First-principles data

Compound & Symmetry & Case & Functional & Remark & Result & measured \\
\hline
monoclinic Ru2GeSi & P2_1, No. 4 & (100) surface plane, slab thickness = 9.5 Å & PET-OMAD-S (machine-learned potential) & - & surface formation energy 2.05 J m⁻² & - \\
monoclinic TiMo3Ge8 & Pm, No. 6 & - & r²SCAN & - & electronic density of states near the Fermi level (within about 0.4 eV) 0.341 states/eV per atom & - \\
orthorhombic GeSiO4 & Cmmm, No. 65 & (010) surface plane, slab thickness = 12.3 Å & rigid-ion Morse (force field) & - & surface formation energy 1.85 J m⁻² & - \\
cubic ZrPtSi & F-43m, No. 216 & - & HSE06@PBE & - & calculated minimum vertical band gap 2.421 eV & - \\
hexagonal MoTe2 & - & nanosheet, 3 layers thick & DFT-LDA & - & calculated minimum vertical band gap 1.086 eV & bulk MoTe2 (P63/mmc): smallest direct gap = 1.03 eV (room-temperature photoluminescence) \\
trigonal MgZnO2 & P3m1, No. 156 & La at the Mg position (site 2 of 2), with 25% lanthanum & GGA-PBEsol & doubtful & net magnetic moment of the simulation cell (spin only) 0.470 μ_B; highest spin magnetic moment among all atomic sites 0.187 μ_B & - \\
Al3PAs2 & I-4m2 & neutral P vacancy, 30-atom cell, from the pure elements & GGA-PBE & doubtful: it includes the strain energy of another functional's geometry & E_form 4.23 eV & - \\
orthorhombic K2PbPCl & Cmmm, No. 65 & - & DFT-LDA & without LO-TO splitting & ω_max(Γ) 342 1/cm & - \\
C16 Zr2Ni & - & - & r²SCAN & - & electronic density of states near the Fermi level (within about 0.4 eV) 1.072 states/eV per atom & - \\
orthorhombic FeCoB & Fmmm, No. 69 & (110) surface plane, slab thickness = 5.3 Å & DFT-LDA & doubtful: it includes the strain energy of another functional's geometry & surface formation energy 3.49 J m⁻² & - \\
pseudobrookite-type MgTi2O5 & - & (010) surface plane, slab thickness = 9.8 Å & TPSS & - & ionization energy 7.63 eV & - \\
CoFe & - & (110) thin film, ~10 Å thick & GGA-PBEsol & - & cell parameter a 2.802 Å; unit cell dimension b 3.963 Å; mean NN distance 2.388 Å; geometric thickness (center to center of the outermost atoms) 7.973 Å & - \\
TiN & - & Nb at the Ti position, 1 out of 16 & PW91 & doubtful: it includes the strain energy of another functional's geometry & substitution energy 1.59 eV & - \\
Hf3S4Se2 & P-3m1 & Sb substituting for Se, 1 in 8 & GGA-PBE & doubtful: it includes the strain energy of another functional's geometry & substitution energy 2.42 eV & - \\
MgMn2Ir & Ama2 & - & GGA-PBE & not the ground state & magnetic moment 1.88 μB per atom & - \\
3R-WS2 & R3m, No. 160 & nanosheet, 2 layers thick & DFT-LDA & - & calculated minimum vertical band gap 1.763 eV & bulk WS2 (3R, R3m): smallest direct gap = 2.06 eV (77 K, A exciton transition energy, exciton binding not added) \\